Calculated properties

r2SCAN meta-GGA predicts that palladium-site zinc (ZnPd) (site 1 of 3) in monoclinic Pd<sub>3</sub>Ni<sub>5</sub>Ge<sub>4</sub> in Pm, no. 6 (1/6 substitution) has a lattice constant a of 5.064 Å, a lattice constant b of 3.693 Å, a lattice constant c of 8.366 Å, a mean distance from the doped site to its 13 nearest neighbours of 2.759 Å and a change in volume per atom of 0.018 %.
HSE06 hybrid DFT predicts that tetragonal ordered Cd<sub>0.2</sub>Zn<sub>0.8</sub>O in I4/mmm, no. 139 has a lattice constant a of 4.423 Å, a lattice constant b of 4.423 Å, a lattice constant c of 21.75 Å, a density of 7.087 g/cm³, a mean distance to the nearest neighbour of 2.097 Å and a mean distance from Cd to its 6 nearest neighbours of 2.256 Å.
r2SCAN meta-GGA gives In substituting for Pd (next to 7 Al, 1 Hf and 6 Pd) in HfPd3Al2 in P-3m1 (1 in 18) a lattice constant a of 4.444 Å, a lattice constant c of 11.15 Å, a mean distance from the doped site to its 14 nearest neighbours of 2.926 Å and a change in volume per atom of 1.692 %.
r2SCAN meta-GGA predicts that I substituting for Te in Cd2SeTe in Pmn21 (12.5% I) has a lattice constant a of 4.541 Å, a lattice constant b of 8.982 Å, a lattice constant c of 6.367 Å, a mean distance from the doped site to its 4 nearest neighbours of 3.077 Å and a change in volume per atom of 1.633 %.
r2SCAN meta-GGA predicts that Hf2Ti2BiSb in I4mm has a lattice constant a of 3.991 Å, a lattice constant c of 15.62 Å, a density of 10.46 g/cm³, a mean distance to the nearest neighbour of 2.863 Å and a shortest distance between two atoms of 2.822 Å.
r2SCAN meta-GGA gives rhombohedral Zr<sub>2</sub>Al<sub>2</sub>Si<sub>2</sub>C<sub>5</sub> in R-3m, no. 166 a lattice constant a of 3.281 Å and a lattice constant c of 40.61 Å.
r2SCAN meta-GGA gives V substituting for Mn in L12 MnNi3 in Pm-3m (1 in 8) (remark: doubtful) a lattice constant a of 3.546 Å, a mean distance from the doped site to its 12 nearest neighbours of 2.483 Å and a change in volume per atom of -0.165 %.
r2SCAN meta-GGA predicts that tetragonal PdZrSb<sub>2</sub> in P4/nmm, no. 129 has a lattice constant a of 4.247 Å, a lattice constant c of 9.428 Å, a density of 8.615 g/cm³, a mean distance to the nearest neighbour of 2.871 Å and a shortest distance between two atoms of 2.691 Å.
r2SCAN meta-GGA gives rhombohedral ordered In<sub>0.5</sub>Al<sub>0.5</sub>P<sub>0.5</sub>Sb<sub>0.5</sub> in R3m, no. 160 a lattice constant a of 4.238 Å, a lattice constant c of 42.19 Å, a density of 4.472 g/cm³, a mean distance to the nearest neighbour of 2.559 Å and a shortest distance between two atoms of 2.374 Å.
r2SCAN meta-GGA predicts that Ni substituting for Pt in BaMgPt2In in I-4m2 (10% Ni) has a lattice constant a of 4.424 Å, a lattice constant c of 11.88 Å, a mean distance from the doped site to its 5 nearest neighbours of 2.679 Å and a change in volume per atom of -0.724 %.
r2SCAN meta-GGA gives zinc-site indium (InZn) in monoclinic ZnAl<sub>3</sub> in C2/m, no. 12 (1/9 substitution) a lattice constant a of 4.904 Å, a lattice constant b of 2.823 Å, a lattice constant c of 9.313 Å, a mean distance from the doped site to its 12 nearest neighbours of 2.886 Å and a change in volume per atom of 1.857 %.
Measurements on TiS3 (P21/m) find a = 4.948, b = 3.379, c = 8.748 Å (single crystal, single-crystal X-ray diffraction, on the paper's own axes). r2SCAN+rVV10 predicts that monoclinic TiS<sub>3</sub> in P2<sub>1</sub>/m, no. 11 has a lattice constant a of 4.994 Å, a lattice constant b of 3.405 Å, a lattice constant c of 8.816 Å and a β of the conventional cell of 97.39 °.